First-principles data

At the BEEF-vdW level, mercury at the gallium position (Hg_Ga) in trigonal Ga₂Ru₃Mg₃B (P31m) (1 in 6) shows a density of states within about 0.4 eV of the Fermi level of 0.620 states/eV per atom.
At the PBEsol level, a neutral vacant silver site (Va_Ag) in rhombohedral AlZnAg₂Sc₄ (R3̄m) (32-atom cell) shows a density of states within about 0.4 eV of the Fermi level of 0.968 states/eV per atom.
According to PBEsol, neutral oxygen at an interstitial site (Oᵢ) in monoclinic Sc₆Sb₅Se (C2/m) (36-atom cell) has a density of states within about 0.4 eV of the Fermi level of 0.253 states/eV per atom.
According to HSE06, trigonal RhBa₆Sb₂ (P31m) has a density of states within about 0.4 eV of the Fermi level of 0.696 states/eV per atom.
At the r2SCAN level, gadolinium at the niobium position (Gd_Nb) in trigonal NbS (P3m1) (1 in 18) shows a density of states within about 0.4 eV of the Fermi level of 0.553 states/eV per atom, a spin polarisation near the Fermi level of -1.66 %, a net spin moment of the cell of 6.901 μB and a largest spin moment on one atom of 6.779 μB.
At the LDA level, a neutral Br vacancy (next to 3 Fe) in MnFeBr4 (R-3m) (24-atom cell) (remark: doubtful: the cell, or its vacuum, may be too small for this result) shows a density of states within about 0.4 eV of the Fermi level of 0.335 states/eV per atom.
At the PBEsol level, a neutral vacant platinum site (Va_Pt) in rhombohedral NiPt₂Ge₄ (R3̄m) (28-atom cell) shows a density of states within about 0.4 eV of the Fermi level of 0.394 states/eV per atom.
At the rSCAN level, a neutral vacant iridium site (Va_Ir) (site 2 of 5) in orthorhombic Ir₅Cr (Amm2) (36-atom cell) shows a density of states within about 0.4 eV of the Fermi level of 0.915 states/eV per atom.
According to r2SCAN, Heusler TiCo2Al (Fm-3m) has a density of states within about 0.4 eV of the Fermi level of 0.347 states/eV per atom, a spin polarisation near the Fermi level of 85.23 % and a largest spin moment on one atom of 0.818 μB. Experiment gives it an ordered moment of 0.35 μB (for Co).
At the r2SCAN+SOC level, bismuth at the antimony position (Bi_Sb) in hexagonal Sc₄C₂SbP (P6̄m2) (1 in 4) shows a density of states within about 0.4 eV of the Fermi level of 0.216 states/eV per atom.
According to WC, orthorhombic CoFe₅Hf₆ (Immm) has a density of states within about 0.4 eV of the Fermi level of 0.601 states/eV per atom, a spin polarisation near the Fermi level of 25.97 % and a largest spin moment on one atom of 0.634 μB.
According to SCAN, hexagonal Nb₂BGe (P6₃/mmc) has a density of states within about 0.4 eV of the Fermi level of 0.443 states/eV per atom.
At the r2SCAN+D3(BJ)-ATM level, orthorhombic Ag₅CdY₃Sr₆ (Cmmm) (close pair) shows a density of states within about 0.4 eV of the Fermi level of 0.874 states/eV per atom.
At the vdW-DF2 level, a neutral vacant sulfur site (Va_S) (site 2 of 2) in trigonal Pt₂ZrS₂Te₄ (P3m1) (36-atom cell) shows a density of states within about 0.4 eV of the Fermi level of 0.378 states/eV per atom.
According to r2SCAN, cobalt at the tantalum position (Co_Ta) (10-fold site) in orthorhombic Ta₂Si (Pnma) (1 in 16) has a density of states within about 0.4 eV of the Fermi level of 0.405 states/eV per atom, a spin polarisation near the Fermi level of -7.66 %, a net spin moment of the cell of 2.197 μB and a largest spin moment on one atom of 1.639 μB.
At the PBEsol level, Bi substituting for Sn (next to 3 Ag and 6 Lu) in LuAgSn (P31m) (1 in 9) shows a density of states within about 0.4 eV of the Fermi level of 0.266 states/eV per atom.